[optPBE-vdW] tetragonal Pt8Ag in I4/mmm: average volume per atom = 16.2 A^3/atom
[OFR2] La2Pt2Pd4B in I4/mmm, -1% biaxial strain in the (001) plane: calculated bandgap energy = 0.00 eV
[DD-r²SCANH] orthorhombic C6H2Br2N2O in P2_12_12_1: calculated bandgap energy = 4.23 eV
[PBEsol] orthorhombic FeAl2 in Fddd: average volume per atom = 12.6 A^3/atom
[PBEsol] monoclinic CoAg3Cu2 in C2/m, spins parallel: largest local spin magnetic moment μ_spin = 1.510 Bohr magnetons, average DOS within approximately ±0.4 eV of the Fermi level = 0.704 states/eV per atom, spin polarization near EF = -56.10 %
[LDA] orthorhombic Al2SiO5 in Cmcm: average volume per atom = 9.1 A^3/atom; vs experiment: Al2SiO5 (P-1): volume = 9.17 Å³/atom (diffraction)
[LDA] Bi in Pnma, at 2 GPa: average volume per atom = 31.3 A^3/atom; vs experiment: Bi (R-3m) at ambient pressure: volume = 34.99 Å³/atom (4 K, diffraction)
[PBEsol+DMFT] Ti3MoAl2 in Cmmm: highest long-lived on-site d-electron moment in the paramagnetic (PM) phase = 0.089 Bohr magnetons, maximum instantaneous local moment of a d shell = 1.706 Bohr magnetons, effective mass enhancement = 1.163
[rVV10] orthorhombic HfTaW6S12Se4 in Imm2, at 1 GPa: average DOS within approximately ±0.4 eV of the Fermi level = 0.206 states/eV per atom
[PBEsol] orthorhombic TiAlRu in Pmma: average DOS within approximately ±0.4 eV of the Fermi level = 0.660 states/eV per atom, isotropic shear modulus μ (Hill approximation) = 65.18 GPa, isotropic Young's modulus in the Voigt–Reuss–Hill (VRH) scheme = 171.0 GPa, Poisson's ratio (Hill) = 0.311, longitudinal acoustic velocity (polycrystalline average) = 6.013 km s⁻¹, aggregate shear-wave velocity VS = 3.146 km s⁻¹
[PBEsol] monoclinic Mg3BeZn2S6 in Cm: mean bond length between the Be site and its 4 nearest neighbours = 2.178 Å
[MACE-MPA-0 (machine-learned potential)] hexagonal LiYbCd in P-6m2 (remark: without LO-TO splitting): ω_max(Γ) = 294 cm^-1
[r2SCAN] monoclinic MgCd2Zn6 in C2/m: average volume per atom = 17.0 A^3/atom
[LAK] tetragonal Mo3Ga2 in P4/mbm: average DOS within approximately ±0.2 eV of the Fermi level = 0.698 states/eV per atom
[r2SCAN] orthorhombic Y2Al3 in Cmcm: average volume per atom = 22.3 A^3/atom
[r2SCAN] Ge7C in Pmm2, +3% biaxial strain in the (010) plane: unit cell dimension a = 3.930 Å, cell parameter along the b axis = 7.594 Å, cell length c = 5.559 Å, mass density = 5.210 g/cc, average nearest-neighbor distance ⟨dNN⟩ = 2.259 Å, shortest center-to-vertex distance in the Ge coordination polyhedron = 2.036 Å
[LDA] cubic ordered Cd0.25Hg0.75S in P-43m, -1.5% biaxial strain in the (110) plane: calculated bandgap energy = 0.00 eV
[r2SCAN] Sr2AuO2I in R-3m: calculated direct band gap = 2.830 eV
[r2SCAN] tetragonal SrMgCoGa2 in P4/mmm, spins ferromagnetic (remark: doubtful: the average over energy may be far from the value at the Fermi level itself, and can even change the other way): average DOS within approximately ±0.4 eV of the Fermi level = 0.308 states/eV per atom
[r2SCAN] monoclinic MgMnW2O8 in P2, spins parallel (remark: doubtful: the cell isn't fully relaxed): largest local spin magnetic moment μ_spin = 4.060 Bohr magnetons
[r2SCAN] NbW3Ni4Ge4 in Pm, +0.75% biaxial strain in the (001) plane: average volume per atom = 13.7 A^3/atom
[WC] monoclinic ZnHgAs2P2 in C2, C2 order with 50% unlike pairs (remark: doubtful: it includes the strain energy of another functional's geometry): enthalpy of formation = -0.06 eV atom⁻¹
[r2SCAN] FePtO3 in Cmmm: power reflection coefficient at 589 nm = 29.11 %, optical constant n at 589 nm = 3.035, extinction coefficient k at 589 nm = 0.918, optical constant n at 193 nm = 1.790, extinction coefficient k at 193 nm = 1.516
[TASK] rhombohedral Na4CdAs2 in R-3m, +2.4% biaxial strain in the (0001) plane: hole effective mass mh* harmonically averaged over directions = 1.018 m_0